| Formula | Symmetry | System | Functional | Remark | V/N [Å³/atom] | lab value |
|---|---|---|---|---|---|---|
| hexagonal TaWN2 | No. 174 | - | r2SCAN+SOC | - | 11.2 | - |
| triclinic WTiZrSnS8 | No. 2 | - | r2SCAN | - | 22.2 | - |
| hexagonal Ti3IrRhIn3 | No. 174 | - | LDA | - | 16.8 | - |
| MgNbVO2F8 | Cm | +1.2% uniaxial strain along [100] | BEEF-vdW | - | 16.0 | - |
| monoclinic NbCdCl4 | No. 12 | - | LDA | - | 22.6 | - |
| tetragonal LaOI | No. 129 | - | BEEF-vdW | - | 28.7 | volume 26.12 Å³/atom (diffraction) |
| LiAlI4 | I-4 | - | PBEsol | - | 39.4 | - |
| rhombohedral LiSnAs | No. 166 | -3% biaxial strain in the (10-10) plane | PBEsol | - | 20.9 | - |
| tetragonal Ga4BSb5 | No. 82 | - | PET-MAD-S 1.6 (machine-learned potential) | - | 26.3 | - |
| orthorhombic ordered Ba0.5Sr0.5RhCoAs2 | No. 21 | - | r2SCAN+rVV10 | - | 19.5 | - |
| orthorhombic Pb3HgSn2Te6 | No. 38 | - | rev-vdW-DF2 | - | 34.3 | - |
| tetragonal BaScAs | No. 129 | - | PBEsol | - | 31.8 | - |
| rhombohedral InGa5Sb6 | No. 146 | - | HSE06 | - | 29.8 | - |
| cubic ScAgCd2 | No. 225 | - | HSE06 | - | 20.0 | - |
| ZnHg3S4 | I-42m | - | HSE06 | - | 24.3 | - |
| trigonal ordered Al0.25In0.375Ga0.375N | No. 156 | - | PET-OMAD-S (machine-learned potential) | - | 12.7 | - |
| Mo3W5 | Cmmm | - | PET-OMat-S (machine-learned potential) | - | 16.0 | - |
| monoclinic Al2B4AsP3Sb2 | No. 8 | - | PET-OMat-S (machine-learned potential) | - | 17.4 | - |
| trigonal Al3P2As | No. 156 | at 2 GPa | PBEsol | - | 20.7 | - |
| tetragonal ordered Hf0.5Ti0.5SiO4 | No. 119 | - | BLYP | - | 10.8 | - |
| tetragonal V5Mo2 | No. 139 | - | PBEsol | - | 13.6 | - |
| rhombohedral ordered Sc0.25In0.25Al0.5N | No. 166 | at 7.5 GPa | PET-OMat-S+D3(BJ) (machine-learned potential) | - | 9.7 | - |
| triclinic BiSb3Nb4O16 | No. 1 | - | PBEsol | doubtful: the cell isn't fully relaxed | 13.5 | - |
| tetragonal MgCu2GeTe4 | No. 121 | +3% biaxial strain in the (001) plane | PBEsol | - | 28.4 | - |
| L10 VPt | - | +1.5% biaxial strain in the (100) plane | OFR2 | - | 14.2 | unstrained VPt (P4/mmm): volume 14.08 Å³/atom (diffraction) |
| tetragonal BeCd3Te4 | No. 121 | - | r2SCAN | - | 31.6 | - |
| trigonal Mg2Al2S3Te2 | No. 164 | - | rVV10 | - | 24.6 | - |
| hexagonal Mg3BN3 | No. 176 | at 12 GPa | r2SCAN+D3(BJ) | - | 9.2 | Mg3BN3 (P63/mmc) at ambient pressure: volume 12.46 Å³/atom (diffraction) |
| LaCuOS | P4/nmm | - | PET-OMAD-S (machine-learned potential) | - | 16.3 | volume 17.00 Å³/atom (diffraction) |
| cubic Zr3Te | No. 221 | - | MACE-MPA-0 (machine-learned potential) | - | 21.5 | - |
| cubic YZrIn2 | No. 225 | - | rev-vdW-DF2 | - | 23.9 | - |
| CsBa2TaO5 | Immm | - | MACE-MPA-0 (machine-learned potential) | - | 19.1 | - |